Computed values

At the DFT (r2SCAN) level, Mg5CaSe6 (C2/m, #12) shows an electronic permittivity of 5.70, an ionic permittivity of 11.9, a refractive index of 2.39, a birefringence of 0.004, a reflectance below the gap of 0.168 and an electronic polarisability of 37.5 Å³ per formula unit.
At the hybrid DFT (HSE06) level, beryllium selenide (P4_2/mnm, #136) shows an electronic permittivity of 5.33, a refractive index of 2.31, a birefringence of 0.028, a reflectance below the gap of 0.156 and an electronic polarisability of 5.07 Å³ per formula unit. In the lab, BeSe (F-43m) shows an electronic permittivity of 6.1.
At the hybrid DFT (HSE06) level, Na5Zr2F13 (C2/m) shows an electronic permittivity of 1.99, a refractive index of 1.41, a birefringence of 0.009, a reflectance below the gap of 0.029 and an electronic polarisability of 15.6 Å³ per formula unit.
According to r²SCAN+U and HSE06, MoHfO4 (I4_1/amd, #141) (remark: has imaginary modes) has an electronic permittivity of 5.61, a refractive index of 2.37, a birefringence of 0.029, a reflectance below the gap of 0.165, an electronic polarisability of 9.05 Å³ per formula unit and a highest polar longitudinal frequency of 651 cm-1.
According to hybrid DFT (HSE06), BaAg(SeO4)2 (P-1) has an electronic permittivity of 3.48, a refractive index of 1.87, a birefringence of 0.284, a reflectance below the gap of 0.091 and an electronic polarisability of 19.1 Å³ per formula unit.
At the hybrid DFT (HSE06) level, zirconium disulfide (R-3m, #166) shows an electronic permittivity of 7.08, a refractive index of 2.66, a birefringence of 0.798, a reflectance below the gap of 0.206 and an electronic polarisability of 11.2 Å³ per formula unit. As measured, ZrS2 (CdI2 type, P-3m1) has an electronic permittivity of 9.23 (in the basal plane, 298 K, infrared reflectance). As measured, ZrS2 (P-3m1) has a refractive index of 1.74 (at 589 nm, least principal value).
At the r²SCAN+U and HSE06 level, Sn2MnZnO6 (R3, #146) shows an electronic permittivity of 4.00, an ionic permittivity of 9.02, a refractive index of 2.00, a birefringence of 0.070, a reflectance below the gap of 0.111 and an electronic polarisability of 14.0 Å³ per formula unit.
At the hybrid DFT (HSE06) level, La2SF4 (R-3m, #166) shows an electronic permittivity of 3.65, a refractive index of 1.91, a birefringence of 0.065, a reflectance below the gap of 0.098 and an electronic polarisability of 12.7 Å³ per formula unit.
According to hybrid DFT (HSE06), TlCsO2 (R-3m, #166) has an electronic permittivity of 4.76, a refractive index of 2.18, a birefringence of 0.255, a reflectance below the gap of 0.138 and an electronic polarisability of 9.73 Å³ per formula unit.
According to hybrid DFT (HSE06), cesium hexabromouranate(IV) (Fm-3m, #225) has an electronic permittivity of 3.00, a refractive index of 1.73, a birefringence of 0.000, a reflectance below the gap of 0.072 and an electronic polarisability of 33.8 Å³ per formula unit.
At the hybrid DFT (HSE06) level, MnNiO2F2 (P2/c, #13) shows an electronic permittivity of 4.34, a refractive index of 2.08, a birefringence of 0.403, a reflectance below the gap of 0.124 and an electronic polarisability of 7.63 Å³ per formula unit.
At the DFT (r2SCAN) level, GaCuSiSe4 (I-4, #82) shows an electronic permittivity of 7.46, an ionic permittivity of 2.29, a refractive index of 2.73, a birefringence of 0.028, a reflectance below the gap of 0.215 and an electronic polarisability of 26.6 Å³ per formula unit.
At the r²SCAN and HSE06 level, AgCO3 (C2/c, #15) shows an electronic permittivity of 5.74, an ionic permittivity of 5.10, a refractive index of 2.40, a birefringence of 1.002, a reflectance below the gap of 0.169 and an electronic polarisability of 8.53 Å³ per formula unit.
According to r²SCAN+rVV10 and PBEsol+U, MnBi4Se7 (C2/m, #12) (remark: has imaginary modes) has an electronic permittivity of 17.9, a refractive index of 4.23, a birefringence of 0.692, a reflectance below the gap of 0.381, an electronic polarisability of 66.7 Å³ per formula unit and a highest polar longitudinal frequency of 229 cm-1.
At the hybrid DFT (HSE06) level, Be2(BO3)(OH)·H2O (P1, #1) shows an electronic permittivity of 2.38, a refractive index of 1.54, a birefringence of 0.117, a reflectance below the gap of 0.045 and an electronic polarisability of 6.66 Å³ per formula unit. Measurements on Be2(BO3)(OH)(H2O) (berborite) find a refractive index of 1.58 (at 589 nm).
At the hybrid DFT (HSE06) level, rubidium ozonide (P2_1/c, #14) shows an electronic permittivity of 2.33, a refractive index of 1.53, a birefringence of 0.242, a reflectance below the gap of 0.043 and an electronic polarisability of 5.19 Å³ per formula unit.
At the hybrid DFT (HSE06) level, thorium selenite (P2_1/c, #14) shows an electronic permittivity of 3.44, a refractive index of 1.85, a birefringence of 0.088, a reflectance below the gap of 0.090 and an electronic polarisability of 15.0 Å³ per formula unit.
At the hybrid DFT (HSE06) level, FeCH3PO3·H2O (P2_1, #4) shows an electronic permittivity of 2.51, a refractive index of 1.58, a birefringence of 0.042, a reflectance below the gap of 0.051 and an electronic polarisability of 9.25 Å³ per formula unit.
At the r²SCAN and HSE06 level, RuGaF6 (R-3, #148) shows an electronic permittivity of 2.59, an ionic permittivity of 2.86, a refractive index of 1.61, a birefringence of 0.017, a reflectance below the gap of 0.054 and an electronic polarisability of 7.85 Å³ per formula unit.
At the hybrid DFT (HSE06) level, HgBeSe2 (P-4m2) shows an electronic permittivity of 7.49, a refractive index of 2.74, a birefringence of 0.082, a reflectance below the gap of 0.216 and an electronic polarisability of 14.8 Å³ per formula unit.
At the DFT (r2SCAN) level, Mg2VN3 (C2/c) (remark: has imaginary modes) shows an electronic permittivity of 7.78, a refractive index of 2.79, a birefringence of 0.749, a reflectance below the gap of 0.223, an electronic polarisability of 11.1 Å³ per formula unit and a highest polar longitudinal frequency of 873 cm-1.
At the r²SCAN and PBEsol+U level, Cr4InCuS8 (F-43m, #216) shows an electronic permittivity of 10.8, an ionic permittivity of 2.26, a refractive index of 3.28, a birefringence of 0.000, a reflectance below the gap of 0.284 and an electronic polarisability of 46.7 Å³ per formula unit.
According to hybrid DFT (HSE06), MoTeSe (R3m) has an electronic permittivity of 14.1, a refractive index of 3.75, a birefringence of 1.434, a reflectance below the gap of 0.335 and an electronic polarisability of 13.4 Å³ per formula unit.
According to r²SCAN and HSE06, copper tungstate (P-1, #2) has an electronic permittivity of 4.31, an ionic permittivity of 5.39, a refractive index of 2.08, a birefringence of 0.219, a reflectance below the gap of 0.122 and an electronic polarisability of 9.13 Å³ per formula unit. In experiments on it, the electronic permittivity is 4.5 (along c, fit to index dispersion from interference fringes).